Simulation summary

Crystal; Symmetry; Case; Theory; Result; expt.
ordered Cd₀.₅Zn₀.₅As₂; F222, #22; -; HSE06; calculated Eg^dir 1.63 eV; -
Na₂SnO₂ (sodium stannite); P2₁2₁2₁, #19; -; r²SCAN+rVV10 with independent particles and HSE06's gap, at 589 nm; "double refraction at 589 nm (if that is longer than the direct-gap wavelength) 0.197; refractive index at 589 nm (for photon energies below the direct gap) 2.15"; -
delafossite CuScO2; R-3m; temperature: 300, bands: hse06, carriers: holes, doping: 19; strained cells' stresses (r²SCAN); longitudinal modulus M passed to AMSET 216 GPa; -
Zr₂B₂S; P6̄m2, #187; -; r²SCAN+rVV10; net magnetic moment μ 0.00 μB/atom; -
LiTc₃Pd₂; P6̄m2, #187; -; r2SCAN; "logarithmic moment ω_log of the Eliashberg spectral function at the r2SCAN level 17.2 meV; London magnetic penetration depth of the defect-free crystal from r2SCAN 49 nm; coherence length ξ of the defect-free superconductor calculated with the r2SCAN functional 16 nm; spread of SC gap Δ(k) over the FS, r2SCAN 64 %; twice the first moment of the Eliashberg function α²F(ω) in r2SCAN 408 meV²"; -
WSF₄; I4mm, #107; -; r²SCAN+D4, at 0 K, by one route; spontaneous polarization 79.2 μC/cm2; -
LaSiH; Cmcm, #63; -; r2SCAN; room-temperature resistivity 34.2 micro-ohm cm; -
zinc-blende magnesium selenide; -; -; r²SCAN+rVV10; "maximum electromechanical coupling coefficient k_t² 1.6 %; maximum longitudinal piezoelectric coefficient d33 5.5 pC/N; maximum longitudinal piezoelectric constant e33 0.28 C/m²; maximum effective transverse piezoelectric coefficient e31,f 0.25 C/m²; maximum piezoelectric voltage constant g33 90.1 mV m/N; highest thin-film figure of merit for energy harvesting (e31,f²/ε) 1.1 GPa"; -
MnThSe₃; Cmcm, #63; -; r2SCAN; average volume per atom 24.2 Å³ per atom; volume 23.95 Å³/atom (diffraction)
Tl₃VS₄ (thallium vanadium sulfide); I4̄3m, #217; -; r²SCAN+rVV10; ΔHf -0.72 eV per atom; -
TaH₂ (tantalum dihydride); P6₃mc, #186; -; r2SCAN; "density 13.19 g/cm³; energy relative to competing phases -7 meV per atom; DOS at EF 0.21 per eV per atom"; -
HgAsO₃; P3̄1m, #162; -; r²SCAN+D4; "density 6.89 g/cm³; energy relative to competing phases -16 meV per atom"; -
SrMn₂Bi₂; P3̄m1, #164; -; r²SCAN, averaged at 300 K; average hole effective mass 0.40 m0; -
KBa₂Bi₃O₉; P3̄m1, #164; -; r2SCAN; "density 7.51 g/cm³; energy relative to competing phases -2 meV per atom; atomization energy per atom 4.26 eV per atom; DOS at EF 0.09 per eV per atom"; -
V₁₄OsSb; R3̄m, #166; -; r2SCAN; net magnetic moment μ 0.00 μB/atom; -
Na₂Li₄Au₃In₃; I4̄m2, #119; -; r²SCAN, for the best-conducting or the mean polarisation; lowest plasmon resonance energy (max-conductivity or avg. polarization) 2.78 eV; -
LaCd₂; P6/mmm, #191; -; r2SCAN; "spread of SC gap Δ(k) over the FS, r2SCAN 51 %; coherence length ξ of the defect-free superconductor calculated with the r2SCAN functional 95 nm; London magnetic penetration depth of the defect-free crystal from r2SCAN 60 nm; twice the first moment of the Eliashberg function α²F(ω) in r2SCAN 59 meV²; logarithmic moment ω_log of the Eliashberg spectral function at the r2SCAN level 6.8 meV; thermodynamic critical magnetic field at 0 K 43 mT"; -
AuTaS₂; P6̄m2, #187; -; PBEsol; "twice the first moment of the Eliashberg function α²F(ω) 78 meV²; logarithmic average phonon frequency ω_log 9.2 meV"; -
TlBa2Nb3O10; P4/mmm; -; r2SCAN; ΔHf -2.90 eV per atom; -
yavapaiite-type BaGe(PO₄)₂; C2/m, #12; -; r2SCAN; "density 4.24 g/cm³; energy relative to competing phases -39 meV per atom; atomization energy per atom 5.51 eV per atom"; -
YAl₂AsSe₆; P1, #1; -; at 0 K, r²SCAN+rVV10; "maximum rij^S 21.31 pm/V; maximum clamped electro-optic figure of merit n³r 434.7 pm/V; maximum clamped n³r/ε (ε along the applied field) 25.96 pm/V"; -
B2 ScPt; -; -; PBE; average volume per atom 18.0 Å³ per atom; volume 17.48 Å³/atom (diffraction)
CuGaGeS4; I-4; temperature: 300; Boltzmann equation in r²SCAN; orientationally averaged κ_lat at 300 K from r2SCAN 12.3 W/m·K; -
MgIn₂F₄; I4/mmm, #139; -; r2SCAN; ΔHf -2.60 eV per atom; -